Computed values

Pb$_{2}$(BO$_{3}$)I [P321, no. 150] was studied in DFT-r2SCAN, where its volume per atom equals 22.8 Å3/atom.

Within r2SCAN+rVV10, CrSiF6 [P-1] is found to have a volume per atom of 11.2 Å3/atom.

Within DFT-PBE, Mg4MoSiO9 [P-4m2] is found to have a volume per atom of 18.9 Å3/atom.

Within DFT-r2SCAN, Mn$_{2}$CuPSe [P-6m2, no. 187] is found to have a volume per atom of 16.6 Å3/atom.

GdCuGa$_{3}$ [I4mm, no. 107] was studied in r2SCAN+rVV10, where its volume per atom equals 17.6 Å3/atom. Experiment gives it a volume of 17.87 Å³/atom (293 K, diffraction).

Within DFT-r2SCAN, EuIr$_{4}$Ge$_{2}$ [Cmmm, no. 65] is found to have a volume per atom of 16.9 Å3/atom.

HgGa4P4Se [R3m] was studied in DFT-r2SCAN, where its volume per atom equals 21.7 Å3/atom.

Within DFT-PBEsol, Ni$_{3}$SnSiP [Cmc2$_{1}$, no. 36] is found to have a volume per atom of 13.5 Å3/atom.

Cr$_{2}$S$_{2}$BrCl [P3m1, no. 156] was studied in r2SCAN+rVV10, where its volume per atom equals 20.4 Å3/atom.

Within r2SCAN+U, Rb$_{13}$Fe$_{4}$O$_{17}$ [P-1, no. 2] is found to have a volume per atom of 20.1 Å3/atom.

NaCr$_{2}$O$_{4}$ [P2$_{1}$/m, no. 11] was studied in r2SCAN+U, where its volume per atom equals 11.7 Å3/atom.

Within DFT-r2SCAN, LaCu [Pm-3m, no. 221] is found to have a volume per atom of 24.3 Å3/atom.

Within r2SCAN+U, VO (vanadium monoxide) [P-6m2, no. 187] is found to have a volume per atom of 10.1 Å3/atom. As measured, VO (Fm-3m) has a volume of 8.57 Å³/atom (diffraction).

Within DFT-PBE, Ti$_{3}$Sn [Pm-3n, no. 223] is found to have a volume per atom of 18.0 Å3/atom.

Within r2SCAN+U, Mn$_{2}$TcF$_{6}$ [P-31m, no. 162] is found to have a volume per atom of 14.1 Å3/atom.

Ba$_{2}$LaSbO$_{6}$ [R-3, no. 148] was studied in DFT-r2SCAN, where its volume per atom equals 16.2 Å3/atom.

Cr$_{2}$GeO$_{4}$F$_{2}$ [P4$_{2}$/mnm, no. 136] was studied in DFT-PBE, where its volume per atom equals 10.4 Å3/atom.

Within r2SCAN+rVV10, CsRbCr$_{2}$Br$_{6}$ [P2$_{1}$, no. 4] is found to have a volume per atom of 31.0 Å3/atom.

Within DFT-PBE, trigonal potassium hexafluorogermanate is found to have a volume per atom of 15.3 Å3/atom. In experiments on K2GeF6 (P-3m1), the volume is 14.13 Å³/atom (diffraction).

Within DFT-PBE, Zn$_{3}$Mn$_{5}$O$_{8}$ [C2, no. 5] is found to have a volume per atom of 12.7 Å3/atom.

Within DFT-r2SCAN, CoCr$_{5}$S$_{8}$ [P2/m, no. 10] is found to have a volume per atom of 16.3 Å3/atom.

Within DFT-PBE, MnSbS [P2$_{1}$/c, no. 14] (no spin) is found to have a volume per atom of 17.2 Å3/atom.

Within DFT-r2SCAN, LuMn$_{2}$B$_{2}$ [I4/mmm, no. 139] (no spin) is found to have a volume per atom of 10.9 Å3/atom.

Within DFT-r2SCAN, RbCu$_{2}$O$_{2}$F [I4$_{1}$md, no. 109] is found to have a volume per atom of 14.9 Å3/atom.

rhombohedral Mg2CdWO6 [R3] was studied in DFT-r2SCAN, where its volume per atom equals 11.3 Å3/atom.

CoThI4Br2 [C2/m] was studied in r2SCAN+U, where its volume per atom equals 44.0 Å3/atom.

Within DFT-r2SCAN, Li2Gd3Mg13Ru2 [P4/mmm] is found to have a volume per atom of 22.1 Å3/atom.

Within DFT-PBE, Cs$_{2}$FeO$_{4}$ (cesium ferrate) [P2$_{1}$/m, no. 11] is found to have a volume per atom of 25.8 Å3/atom.

Within DFT-r2SCAN, BaHgSiTe$_{4}$ [I222, no. 23] is found to have a volume per atom of 36.6 Å3/atom.

Within DFT-r2SCAN, VZn$_{3}$ [Pm-3m, no. 221] (no spin) is found to have a volume per atom of 13.5 Å3/atom. Measurements on VZn3 (Pm-3m) find a volume of 14.24 Å³/atom (diffraction).

Within DFT-r2SCAN, KMn$_{2}$N$_{2}$ [I4/mmm, no. 139] is found to have a volume per atom of 15.1 Å3/atom.

La$_{3}$MnPO$_{3}$Te [P4/nmm, no. 129] was studied in DFT-r2SCAN, where its volume per atom equals 20.6 Å3/atom.